Simulation summary

tetragonal Hf₃Nb₃Ru₄Ir₂ in P4/mmm | HSEsol | volume 16 Å³/atom
hexagonal MoGe₂ in P6₂22 | SCAN | volume 15 Å³/atom [experimental value: MoGe2 (Pnma): volume 15.65 Å³/atom (diffraction)]
V4Fe5Ge in P4/mmm | PET-OMat-S (machine-learned potential) | volume 12 Å³/atom
monoclinic MgPb₂SnTe₃S in Pm | LDA | hole mass (harmonic mean over directions) 0.192 m_e
tetragonal Pt₂Pd₈MgInGe₂ in I4/mmm, biaxially strained by +3.6% in the (001) plane, cell otherwise fixed | MS-B86bl | density of states within about 0.4 eV of the Fermi level 0.701 states/eV per atom
rhombohedral Ca₂MnI₆ in R3̄ | HSE06 | largest spin moment on one atom 4.650 μB
tetragonal AlVO₄ in I4₁/amd | r²SCAN | formation energy -2.7 eV/atom
triclinic C₃₀H₂₀ in P1̄ | HSE06+D3 | theoretical smallest direct gap 2.162 eV
monoclinic C₆BrCl₂N₃O₆ in C2, P = 1.5 GPa | r2SCAN+D3(BJ) | volume 15 Å³/atom
monoclinic HfZr₂Pd₄As₄ in Pm | PBEsol | volume 18 Å³/atom
PbFCl-type BiOBr, biaxially strained by -4.5% in the (001) plane | evGW0@r2SCAN | onset of strong absorption (10 per μm) 5.460 eV | reflectance at 589 nm 16.36 % | refractive index at 589 nm 2.358 | extinction coefficient at 589 nm 0.000 | refractive index at 193 nm 3.327 | extinction coefficient at 193 nm 1.672 [experimental value: BiOBr (layered BiOBr, P4/nmm): refractive index 2.2 (nanostructure, at 1550 nm, in the basal plane, spectral ellipsometry)]
trigonal In₄Al₂N₅As in P3m1 | rev-vdW-DF2 | density of states within about 0.4 eV of the Fermi level 0.199 states/eV per atom
rhombohedral Na₃VSSe₃ in R3m | HSE06 | theoretical smallest direct gap 2.822 eV | shear modulus (Hill average) 3.37 GPa | Young's modulus (Hill average) 8.94 GPa | elastic constant C11 12.25 GPa | elastic constant C12 4.88 GPa | elastic constant C13 7.85 GPa
rhombohedral In₃Ga₄SbAs₆ in R3m, biaxially strained by -1% in the (0001) plane | r²SCAN | volume 26 Å³/atom
InZrCu4 in F-43m | PET-OMAD-S (machine-learned potential) | lowest optical phonon at the zone centre (negative if imaginary) 86.69 cm⁻¹
monoclinic Au₂GeO₃ in Cc | r2SCAN0 | theoretical band gap 2.5 eV
tetragonal PtNiGeSi in P4mm | PET-OMat-S (machine-learned potential) | elastic constant C44 58.20 GPa | Poisson's ratio (Hill average) 0.362
orthorhombic LaTaN₂O in Fmmm | HSE06 | volume 13 Å³/atom
orthorhombic Ta₄VPd in Amm2, uniaxial strain ∥ [100]: +3%, transverse dimensions constant | r²SCAN | mean distance to the nearest neighbour 2.735 Å | shortest distance from Ta to its first shell of neighbours 2.674 Å | longest distance from Ta to its first shell of neighbours 3.351 Å
trigonal C₄GeSi₇ in P3m1 | r²SCAN | formation energy 0.7 eV/atom
monoclinic Cu₃SbSe₄ in Pc | PBEsol | theoretical band gap 0.0 eV [experimental value: Cu3SbSe4 (I-42m): band gap 0.31 eV (298 K)]
orthorhombic ZnNi₅ in Cmmm, using the MgNi₅ cell parameters | HSE06 | density of states within about 0.2 eV of the Fermi level 0.364 states/eV per atom | spin polarisation near the Fermi level -42.26 % | largest spin moment on one atom 0.830 μB
MgZnLa2In2 in C2/m | r²SCAN | volume 28 Å³/atom
orthorhombic SrYMg₄Pt₂ in Amm2 | HSE06 | volume 23 Å³/atom